DFT results

Calculations on SnFeBa2O6 (space group P4/mmm) with MACE-MPA-0 (machine-learned potential) yield an average volume per atom of 14 Å³/atom.
Calculations on Zn2SSe (space group Cm) with PET-OMat-S (machine-learned potential) yield an average volume per atom of 22 Å³/atom.
Calculations on chalcopyrite copper indium diselenide (pressurized to 1 GPa) with DFT-LDA yield an average volume per atom of 23 Å³/atom. When CuInSe2 (I-42d) at ambient pressure is measured, the volume is 24.30 Å³/atom (293 K, diffraction).
With PET-OMAD-S (machine-learned potential), we obtain for ZrSi3C2Ge2 (space group R3m) (pressurized to 5 GPa) an average volume per atom of 14 Å³/atom.
With PBE+D3(BJ), we obtain for La2Na2SbCl5 (space group I4/mmm) (pressurized to 6 GPa) an average volume per atom of 28 Å³/atom.
With r2SCAN meta-GGA, we obtain for ordered Cd0.875Zn0.125Se (space group P3m1) an average volume per atom of 28 Å³/atom.
Calculations on Fe2BiAlO6 (space group R3) with DFT (PBEsol) yield an average volume per atom of 11 Å³/atom.
With DFT (PBEsol), we obtain for InGaO3 (space group R32) (+1.5% biaxial strain in the (10-10) plane) an average volume per atom of 11 Å³/atom. Experiment gives unstrained InGaO3 (P63/mmc) a volume of 11.42 Å³/atom (diffraction).
Calculations on Pb2Ge (space group Fm-3m) with PET-MAD-S 1.6 (machine-learned potential) yield an average volume per atom of 31 Å³/atom.
With r2SCAN meta-GGA, we obtain for strontium manganite (SrMnO3) (space group P63/mmc) an average volume per atom of 12 Å³/atom.
Calculations on tetragonal CuSrO2 with MACE-MPA-0 (machine-learned potential) yield an average volume per atom of 14 Å³/atom.
Calculations on yttrium orthoaluminate (YAlO3) (space group R-3c) with DFT-LDA yield an average volume per atom of 10 Å³/atom. As measured, YAlO3 (P63/mmc) has a volume of 12.34 Å³/atom (diffraction).
Calculations on Fe4Rh (space group R-3m) with PET-OMat-S (machine-learned potential) yield an average volume per atom of 12 Å³/atom.
Calculations on CoPdSi2 (space group P21) with r2SCAN meta-GGA yield an average volume per atom of 12 Å³/atom.
Calculations on Ta2Ni (space group Fm-3m) with PET-OMat-S (machine-learned potential) yield an average volume per atom of 17 Å³/atom. In the lab, Ta2Ni (I4/mcm) shows a volume of 15.55 Å³/atom (diffraction).
Calculations on wurtzite gallium phosphide with GFN1-xTB (tight binding) yield an average volume per atom of 23 Å³/atom. As measured, GaP (F-43m) has a volume of 20.24 Å³/atom (diffraction).
Calculations on wurtzite CdSe (space group P63mc) with PBEsol+D3(BJ) yield an average volume per atom of 27 Å³/atom. In experiments on it, the volume is 28.05 Å³/atom (diffraction).
With DFT (PBE), we obtain for zinc-blende Sn0.5Ge0.5 an average volume per atom of 30 Å³/atom.
With PET-MAD-S 1.6 (machine-learned potential), we obtain for In6AsSb5 (space group Cm) an average volume per atom of 34 Å³/atom.
Calculations on lead titanate (PbTiO3) (space group R3m) with PET-OMat-S (machine-learned potential) yield an average volume per atom of 13 Å³/atom. In experiments on PbTiO3 (P4mm), the volume is 12.63 Å³/atom (diffraction).
With DFT (PBE), we obtain for In3GaP2As2 (space group Cm) an average volume per atom of 26 Å³/atom.
Calculations on Ir4AlLiO8 (space group F-43m) with DFT (PBE) yield an average volume per atom of 11 Å³/atom.
Calculations on NbWCaKO6 (space group F-43m) (pressurized to 7.5 GPa) with DFT (PBE) yield an average volume per atom of 12 Å³/atom.
Calculations on ordered Al0.5Sc0.5N (space group C2/m) with DFT (PBE) yield an average volume per atom of 10 Å³/atom.